DFT results

Formula & Space group & System & Method & Remark & Volume [Å³ per atom] & experiment \\
\hline
Sc3Co6ZnIn2 & C2/m & - & HSE06 hybrid DFT & - & 14.1 & - \\
rhombohedral AuCNb$_2$ & R3m, #160 & - & r2SCAN+SOC & - & 14.9 & - \\
monoclinic MgPb$_3$Sn$_2$Te$_6$ & C2/m, #12 & at a pressure of 8 GPa & GGA-PBEsol & - & 27.6 & - \\
rhombohedral CdHgSe$_7$Zn$_5$ & R3m, #160 & - & HSE06 hybrid DFT & - & 24.8 & - \\
Fe2InPb & Imm2 & - & HSE06 hybrid DFT & - & 20.2 & - \\
tetragonal SiTaZn$_2$ & P4/mmm, #123 & - & vdW-DF2 & doubtful: it relaxed to a cell whose proportions differ from the given one's by over 8% & 16.4 & - \\
triclinic MnTi$_4$Zr & P$\bar{1}$, #2 & - & PET-OMat-S (machine-learned potential) & - & 16.9 & - \\
TlSe-type In$_{0.5}$Ga$_{0.5}$Se & - & - & GGA-PBEsol & - & 24.8 & - \\
cubic Li$_3$Se$_4$V & P$\bar{4}$3m, #215 & - & DFT-LDA & - & 26.7 & - \\
triclinic V$_4$W & P$\bar{1}$, #2 & - & GGA-PBEsol & - & 13.5 & - \\
Pb3SrO4 & Cmmm & - & MS0 & - & 17.6 & - \\
scheelite-type ScVO4 & I41/a & -0.75% biaxial strain in the (001) plane & WC & - & 10.2 & unstrained ScVO4 (I41/amd): volume 11.79 Å³/atom (296 K, diffraction) \\